Calculated properties

Crystal & Space group & System & Theory & Remark & Result & lab value \\
\hline
monoclinic Cr$_{3}$Hf$_{3}$N$_{8}$Nb$_{2}$ & No. 6 & - & MACE-MPA-0 (machine-learned potential) & without LO-TO splitting & highest Γ-point phonon frequency 527 1/cm & - \\
monoclinic Ge$_{2}$InSbTe$_{5}$ & No. 8 & in the Ge$_{2}$BiSbTe$_{5}$ lattice & DFT-PBEsol & doubtful & density of states within about 0.2 eV of the Fermi energy 0.161 states/eV per atom & - \\
Sn4S2TeSe & Pm & - & optB88-vdW & - & directional harmonic mean hole mass ⟨1/m$_{h}$*⟩⁻¹ 0.608 mₑ & - \\
beta-N$_{4}$Sn$_{3}$ & - & uniaxial strain ε = -1.5% along [0001] & CHGNet 0.3.0+D3(BJ) (machine-learned potential) & - & volume 17.0 Å^3/atom & - \\
monoclinic Co$_{2}$CuRu$_{3}$ & No. 6 & uniaxial strain ε = -3% along [010] & DFT-PBE & - & magnetization M 0.44 μ_B/atom & - \\
rorisite (CaClF) & - & - & DFT-PBEsol & - & computed band-gap energy 5.51 eV & - \\
trigonal AlGa$_{2}$P$_{2}$Sb & No. 156 & - & DFT-PBE & - & volumetric mass density 4.089 g cm⁻³; mean nearest-neighbour (NN) spacing 2.429 Å; a-axis length 4.059 Å; lattice parameter c 9.964 Å; average distance from the P site to its 4 nearest neighbors 2.436 Å & - \\
monoclinic AlGa$_{2}$LuO$_{6}$ & No. 8 & +3% biaxial strain parallel to (001) & DFT-PBE & - & a-axis length 13.11 Å; unit-cell parameter b 3.253 Å; lattice parameter c 5.886 Å; volumetric mass density 5.954 g cm⁻³; mean nearest-neighbour (NN) spacing 1.883 Å; minimum first-shell distance around O 1.759 Å & - \\
tetragonal AsIn$_{3}$Sb$_{2}$ & No. 119 & - & DFT (LDA) & - & computed band-gap energy 0.00 eV & - \\
alpha-Ti & - & - & DFT-PBE & - & K$_{0}$ 113 GPa & bulk modulus 108.4 GPa (α) \\
SnMgO2 & - & sheet & PBE+D3 & doubtful & E$_{vac}$ − E$_{VBM}$ 3.73 eV & - \\
monoclinic BGaIn$_{2}$N$_{4}$ & No. 8 & at 4 GPa & HSE06@PBE & - & computed minimum vertical band gap 1.382 eV & - \\
cubic AuPt$_{3}$ & No. 221 & in the Ni$_{3}$Au lattice & DFT-PBEsol & - & density of states within about 0.2 eV of the Fermi energy 0.823 states/eV per atom; Fermi velocity averaged over the Fermi surface 5.076 10⁵ m/s & - \\
rhombohedral F$_{2}$H$_{2}$KSc & No. 160 & - & revTPSS & doubtful: it includes the strain energy of another functional's geometry & E$_{f}$ -1.92 eV per atom & - \\
orthorhombic ordered In$_{0.2}$Ga$_{0.8}$As & No. 44 & -1% biaxial strain parallel to (001) & DFT-PBE & - & longest In bond length in the first coordination shell 2.651 Å; (001) out-of-plane strain 0.876 % & - \\
Mo2N & R-3m & - & DFT-PBE & - & density of states within about 0.2 eV of the Fermi energy 0.585 states/eV per atom; Fermi velocity averaged over the Fermi surface 3.969 10⁵ m/s & - \\
B2 RuAl & Pm-3m & - & PBE+SOC & - & computed band-gap energy 0.00 eV & band gap 0 eV (metallic, no gap) \\
orthorhombic CGe$_{3}$Si$_{4}$ & No. 38 & - & MACE-MPA-0 (machine-learned potential) & - & volume 18.6 Å^3/atom & - \\
ZnInAlO4 & Imma & - & DFT (r2SCAN) & - & electron effective mass 0.28 mₑ & - \\
NiAs-type CrSb & - & - & DFT (LDA) & doubtful: it includes the strain energy of another functional's geometry & E$_{f}$ 0.25 eV per atom & formation enthalpy -5.999 kJ/mol, or -0.03109 eV/atom (powder, 298 K, high-temperature direct synthesis calorimetry) \\
TiVSi2 & Pmm2 & - & DFT (LDA) & - & volume 13.4 Å^3/atom & - \\
monoclinic AgCu$_{3}$Ni$_{2}$Sn$_{2}$ & No. 6 & +1% biaxial strain parallel to (001) & SevenNet-l3i5 (machine-learned potential) & - & E$_{strain}$ 1.278 meV per atom; average in-plane stress (σ$_{xx}$ + σ$_{yy}$)/2 (tensile > 0) 1.323 GPa & - \\
triclinic ordered Ge$_{0.5}$Si$_{0.5}$SSe & No. 1 & P1 ordered phase, 67% dissimilar pairs & HSE06+D3(BJ) & - & computed band-gap energy 2.91 eV & - \\
HfZr3O8 & I-42m & at 3 GPa & SevenNet-l3i5+D3(BJ) (machine-learned potential) & - & volume 11.2 Å^3/atom & - \\